Simulation summary

Crystal  Space group  Case  Method  Remark  Result  expt.
Nb2Ta4C3  P31m  neutral Ta on the Nb site, supercell size: 27 atoms  DFT (PBEsol)  -  density of states N(E) averaged over approximately E_F ± 0.4 eV 0.326 states/eV per atom  -
Ni2Ru2CoRh  Cm  -  SevenNet-0 (machine-learned potential)  -  K_0 235 GPa  -
ZnHg2Cd2Se5 (1 0 0)  I-4m2  8.5-Å-thick slab  SG4  -  CBM depth below vacuum 4.40 eV  -
Pd8Pt3Mg2 (0 1 0)  P-1  11.8-Å-thick slab  DFT (PBEsol)  -  density of states N(E) averaged over approximately E_F ± 0.2 eV 1.286 states/eV per atom  -
ScGa4YN6  C2/m  -  HSE06 hybrid DFT  -  mean nearest-neighbour (NN) distance of yttrium for a coordination number of 6 2.303 Å; mean nearest-neighbour (NN) distance of gallium for a coordination number of 6 2.172 Å  -
Co2Fe2Mn (0 0 1)  Fmmm  9.9-Å-thick slab  r2SCAN meta-GGA  -  avg. NN distance r_NN 2.405 Å; geometric slab thickness excluding atomic radii 8.049 Å; shortest interatomic distance d_min 2.381 Å  -
Mg2SrH6  P-31m  -  PET-OMat-S+D3(BJ) (machine-learned potential)  -  wavenumber of the lowest-lying optical phonon at the Brillouin zone centre (negative if imaginary) 104.6 cm⁻¹  -
Pt4Rh5Fe  P4/mmm  -  DFT (PBEsol)  not the ground state  length of lattice vector a 2.705 Å; lattice constant c 18.97 Å; calculated density 16.16 g/cc; avg. NN distance r_NN 2.660 Å; shortest interatomic distance d_min 2.555 Å  -
CuMg2 (0 1 0)  Fddd  8.9-Å-thick slab  r2SCAN meta-GGA  -  avg. NN distance r_NN 2.592 Å; geometric slab thickness excluding atomic radii 8.175 Å; shortest interatomic distance d_min 2.491 Å  -
Ti2Pt3S5Se5  P3m1  neutral S-on-Ti antisite (next to 6 S), 45-atom cell, from the pure elements  PET-OMat-S (machine-learned potential)  doubtful: it includes the strain energy of another functional's geometry  energy of formation 5.20 eV  -
Co5Fe (10-10)  P-62m  11.1-Å-thick slab  DFT-LDA  doubtful: it includes the strain energy of another functional's geometry  surface energy 3.48 J/m2  -
neodymium oxybromide (NdOBr)  P4/nmm  (1 0 0) slab, 4.0-Å-thick slab  r2SCAN meta-GGA  -  CBM depth below vacuum 4.30 eV  -
platinum monoboride (PtB)  R-3m  substitutional Cu on the Pt site, 1-in-14 replacement  r2SCAN meta-GGA  -  density of states N(E) averaged over approximately E_F ± 0.4 eV 0.175 states/eV per atom  -
Ni5Cr3  Cmmm  -  DFT (PBEsol)  doubtful  density of states N(E) averaged over approximately E_F ± 0.4 eV 1.245 states/eV per atom; spin polarization P close to the Fermi level 33.43 %; largest single-site spin moment (m_max) 1.564 μB  -
HfZr3Pt4Pd8  I4/mmm  -  r2SCAN meta-GGA  -  heat of formation -0.96 eV/atom  -
Al11Ti5  P4mm  -  OFR2  -  density of states N(E) averaged over approximately E_F ± 0.4 eV 0.453 states/eV per atom  -
Zn4CdS5  Cm  neutral Cd self-interstitial, supercell size: 30 atoms  HSE06 hybrid DFT  -  theoretical max. energy gap near E_F 1.696 eV; theoretical ε(lowest unoccupied) − ε(highest occupied) 1.409 eV  Zn4CdS5 (alloy, F-43m): band gap = 3.25 eV (film, 190 nm, optical absorption)
Cd2Mg2KAs3 (11-20)  R-3m  8.8-Å-thick slab  HSE06 hybrid DFT  -  theoretical min. direct gap 1.580 eV  -
RuB2  -  (110) film, about 7 Å thick  HSE06 hybrid DFT  -  density of states N(E) averaged over approximately E_F ± 0.2 eV 0.210 states/eV per atom  -
MgZr2In  I4/mmm  neutral H interstitial, 32-atom cell, from the pure elements  HSE06 hybrid DFT  doubtful: it includes the strain energy of another functional's geometry  energy of formation -0.73 eV  -
HfNiAs2  P4/nmm  -  DFT-LDA  -  K_0 157 GPa  -
VNbY2Se8  I-4  -  vdW-DF  -  heat of formation -1.08 eV/atom  -
WTaN2  Cmc2_1  substitutional Bi on the Ta site, 1-in-8 replacement  HSE12s  -  density of states N(E) averaged over approximately E_F ± 0.4 eV 0.302 states/eV per atom  -
NiRu2Hf3 (1 1 0)  P4/mmm  6.8-Å-thick slab  r2SCAN meta-GGA  -  density of states N(E) averaged over approximately E_F ± 0.2 eV 0.659 states/eV per atom  -
Pd3NbMg2  P4/mmm  -  HSE06 hybrid DFT  -  density of states N(E) averaged over approximately E_F ± 0.2 eV 0.341 states/eV per atom  -
Ag2Au5 (1 0 0)  C2/c  12.8-Å-thick slab  HSE06 hybrid DFT  doubtful: it includes the strain energy of another functional's geometry  surface energy 1.01 J/m2  -
Cs3Ag2Cl3Br2  Fmmm  Se substituting for Cl (next to 6 Cs), 1 in 9  DFT (PBEsol)  -  energy of substitution 3.17 eV  -
AlCu4WTi2 (0 1 0)  P2_1/m  8.3-Å-thick slab  rev-vdW-DF2  -  work function 4.09 eV  -
wurtzite beryllium oxide  -  substitutional Zn on the Be site, 1-in-36 replacement  HSE06 hybrid DFT  -  length of lattice vector a 2.703 Å; lattice constant c 4.386 Å; doped-site bond distance d_avg, averaged over the 4 nearest neighbours 1.875 Å; volumetric strain based on volume per atom 1.882 %  -
Hf3S2SeTe3  Cm  sheet, 1 layer  TM  doubtful: it includes the strain energy of another functional's geometry  heat of formation -1.15 eV/atom  -
W2OF8  C2/m  substitutional Ta on the W site, 1-in-6 replacement  rVV10  -  density of states N(E) averaged over approximately E_F ± 0.4 eV 0.521 states/eV per atom  -
zinc germanate (Zn2GeO4)  I4_1/amd  substitutional Sn on the Ge site, 1-in-4 replacement  HSE06 hybrid DFT  doubtful: it includes the strain energy of another functional's geometry  energy of substitution 0.86 eV  -